First-principles data

We ran r2SCANh on Mg₂Ti₃O₈ (P6₃mc) and found that its calculated band gap is 4.11 eV.

When Cs2SiSe4 (C2/m) is calculated with hybrid DFT (HSE06), the calculated band gap is 2.88 eV.

When Rb2HfS4 (Pbca) is calculated with hybrid DFT (HSE06), the calculated band gap is 3.07 eV.

When PbSe2 (Fd-3m) is calculated with hybrid DFT (HSE06), the calculated band gap is 0.12 eV.

We ran r2SCAN+U on Ca₃MgFe₂(CO₃)₆ (P1̄) and found that its calculated band gap is 3.35 eV.

When strontium lutetium oxide (Cmcm) is calculated with PBE0, the calculated band gap is 5.47 eV.

We ran hybrid DFT (HSE06) on LiAlSi (F-43m) and found that its calculated band gap is 0.95 eV.

In experiments on Cd0.25Zn0.75O (alloy, P63mc), the band gap is 2.46 eV (film, near-band-edge luminescence). We ran hybrid DFT (HSE06) on ordered Cd₀.₂₅Zn₀.₇₅O (P3m1) and found that its calculated band gap is 1.71 eV.

Experimentally, Cu2ZnGeS4 (Pmn21) has a band gap of 2.07 eV (10 K, polarized absorption). When wurtzite-stannite Cu2ZnGeS4 (Pmn21) is calculated with r2SCAN+rVV10, the calculated band gap is 0.93 eV.

When orthorhombic LaYO3 (Pnma) is calculated with hybrid DFT (HSE06), the calculated band gap is 6.32 eV.

As measured, GeSe (Pnma) has a band gap of 1.0 eV (single crystal, optical absorption). We ran hybrid DFT (HSE06) on germanium(II) selenide (Cmcm) and found that its calculated band gap is 0.00 eV.

We ran G0W0 with spin-orbit coupling on Al₆Ge₅ (R3̄c) and found that its calculated band gap is 0.81 eV.